Computed values

[PET-OMat-S+D3(BJ) (machine-learned potential)] Hg₅MgSe₂Te₄ in Cm, no. 8, under 2 GPa: volume per atom = 31.3 Å³/atom
[PBEsol+DMFT] Ta2NbSn3Se6 in P-62m: max. long-lived d moment (PM state) = 0.143 μ_B, largest equal-time local magnetic moment of any d shell = 1.698 μ_B, quasiparticle mass enhancement 1/Z = 1.024
[HSE06] Y₂Zn₂Zr₃ in R3m, no. 160, same cell size and shape as La₂Zr₃Zn₂ (remark: doubtful: the average over energy may be far from the value at the Fermi level itself, and can even change the other way): DOS within ~0.2 eV of E_F = 0.471 states/eV per atom
[HISS] SrGeBr in R-3m: theoretical energy band gap = 0.41 eV
[AM05] BN in F-43m, +1.2% uniaxial strain along [001]: volume per atom = 5.9 Å³/atom [expt.: unstrained BN (F-43m): volume 5.91 Å³/atom (diffraction)]
[rigid-ion Morse (force field)] SnO2 in Pbca, +0.5% biaxial strain in the (001) plane (remark: doubtful: this method may have relaxed the cell to another structure than the given one; without LO-TO splitting): top zone-centre optical mode = 814 1/cm [expt.: unstrained SnO2 (rutile (cassiterite), P42/mnm): highest zone-centre phonon 773 cm⁻¹ (Raman)]
[HSE06] LaPd2Sn in R-3m: bulk modulus K = 80 GPa
[HSE06] GeNiPdSi in Pmc2₁, no. 26: DOS within ~0.2 eV of E_F = 0.195 states/eV per atom
[r2SCAN] AlCo₄Nb in F4̄3m, no. 216, -0.75% uniaxial strain parallel to [001] (remark: without LO-TO splitting): top zone-centre optical mode = 401 1/cm
[HSE06] TiTaRe2 in Pmmm: lowest zone-centre optic mode frequency (negative when imaginary) = 122.9 1/cm
[PET-OMat-S (machine-learned potential)] CuMo₄ in I4/m, no. 87 (remark: without LO-TO splitting): top zone-centre optical mode = 222 1/cm
[r²SCAN+SOC] ordered Zr₀.₅Ti₀.₅PdSi₂ in P4mm, no. 99: DOS within ~0.2 eV of E_F = 0.527 states/eV per atom
[PBEsol] Cs₂H₆InNa in Fm3̄m, no. 225 (remark: without LO-TO splitting): top zone-centre optical mode = 1327 1/cm
[PBEsol] AgAl in I4₁/amd, no. 141: theoretical energy band gap = 0.00 eV
[HSE06] SrCu5 in F-43m: volume per atom = 16.1 Å³/atom [expt.: SrCu5 (P6/mmm): volume 16.21 Å³/atom (diffraction)]
[PBEsol] ordered Cd₀.₅Hg₀.₅S in R3m, no. 160: lowest zone-centre optic mode frequency (negative when imaginary) = 22.78 1/cm
[PBEsol] HfIr₂Si₂ in I4/mmm, no. 139: bulk modulus K = 233 GPa
[optPBE-vdW] CuLaSe₂ in R3̄m, no. 166: heat of formation = -1.22 eV/atom
[r²SCAN+rVV10] AgSiZr₂ in P4/mmm, no. 123: volume per atom = 18.3 Å³/atom
[HSE06+D3(BJ)] Mo₃S₇SnTe in P3m1, no. 156: DOS within ~0.4 eV of E_F = 0.055 states/eV per atom
[r2SCAN] Nb₂V₂W in R3̄m, no. 166: DOS within ~0.2 eV of E_F = 1.254 states/eV per atom, direction-averaged Drude plasma frequency = 6.082 eV, ħω_p,ab = 6.139 eV, intraband plasma frequency ω_p (E ∥ c) = 5.968 eV, mean ρ_0 × λ over crystal directions = 6.062 10⁻¹⁶ Ω m², basal-plane ρλ = 5.789 10⁻¹⁶ Ω m²
[PBEsol] ScTaB4 in P6/mmm: DOS within ~0.2 eV of E_F = 0.150 states/eV per atom, direction-averaged Drude plasma frequency = 4.443 eV, ħω_p,ab = 4.788 eV, intraband plasma frequency ω_p (E ∥ c) = 3.657 eV, mean ρ_0 × λ over crystal directions = 18.93 10⁻¹⁶ Ω m², basal-plane ρλ = 15.95 10⁻¹⁶ Ω m²
[LDA] KNa4CuO2Se in P4/mmm, -3% uniaxial strain along [001]: volume per atom = 19.2 Å³/atom
[LDA] Ge₂LaPdSi in I4mm, no. 107: DOS within ~0.2 eV of E_F = 0.261 states/eV per atom